{"formula": "hexagonal H2CdO2", "xc": "PBE+D3(BJ)", "bulk modulus [GPa]": 48, "expt.": "bulk modulus = 37.6 GPa (powder, 300 K, X-ray diffraction in a diamond anvil cell)"}
{"formula": "211 MAX phase Ti2AlC", "xc": "DFT (LDA)", "density of states within about 0.2 eV of the Fermi level [states/eV per atom]": 0.336}
{"formula": "Al3Cu", "sg": "Pm-3m", "xc": "DFT (PBEsol)", "density of states within about 0.4 eV of the Fermi level [states/eV per atom]": 0.358, "shear modulus (Hill average) [GPa]": 39.45, "Young's modulus (Hill average) [GPa]": 104.6, "highest zone-centre vibration of the computed cell [cm⁻¹]": 339.3, "Poisson's ratio (Hill average)": 0.326, "longitudinal speed of sound in a polycrystal [km/s]": 6.132}
{"formula": "hexagonal Li3P", "case": "+1.5% biaxial strain in the (11-20) plane", "xc": "WC", "hole mass (harmonic mean over directions) [m_e]": 0.593}
{"formula": "AlN", "sg": "F-43m", "xc": "LAK", "volume [Å³/atom]": 10.5, "expt.": "AlN (P63mc): volume = 10.43 Å³/atom (diffraction)"}
{"formula": "scheelite-type CaMoO4", "xc": "RPBE", "remark": "doubtful: it includes the strain energy of another functional's geometry", "formation energy [eV/atom]": -2.47, "expt.": "formation enthalpy = -1546 kJ/mol (tetragonal, 298 K)"}
{"formula": "AuCu3-type YIn3", "sg": "Pm-3m", "case": "-3% biaxial strain in the (001) plane", "xc": "WC", "density of states within about 0.2 eV of the Fermi level [states/eV per atom]": 0.468}
{"formula": "NbZrN2", "sg": "P4/nmm", "xc": "SevenNet-0 (machine-learned potential)", "elastic constant C44 [GPa]": 43.76, "Poisson's ratio (Hill average)": 0.376, "longitudinal speed of sound in a polycrystal [km/s]": 7.042, "transverse speed of sound in a polycrystal [km/s]": 3.138, "elastic Debye temperature [K]": 460.9}
{"formula": "cubic LuH2", "xc": "DFT (PBEsol)", "electron-phonon coupling constant λ": 0.271, "electrons' mean free path at 300 K [nm]": 11.78}
{"formula": "Sc2GaN3", "sg": "I4/mmm", "xc": "GW (G₀W₀@PBE)", "calculated smallest direct gap [eV]": 1.405}
{"formula": "osbornite (TiN)", "case": "+0.8% uniaxial strain along [111]", "xc": "PET-OMAD-S (machine-learned potential)", "remark": "without LO-TO splitting", "highest zone-center phonon [cm-1]": 532}
{"formula": "cubic ReO3", "sg": "Pm-3m", "case": "-2.25% uniaxial strain along [110]", "xc": "DFT (PBEsol)", "density [g/cm³]": 7.444, "mean distance to the nearest neighbour [Å]": 1.869, "shortest distance from O to its first shell of neighbours [Å]": 1.867, "longest distance from O to its first shell of neighbours [Å]": 1.875, "mean transverse strain [%]": 0.792, "expt.": "unstrained ReO3 (Pm-3m): density = 7.43 g/cm³"}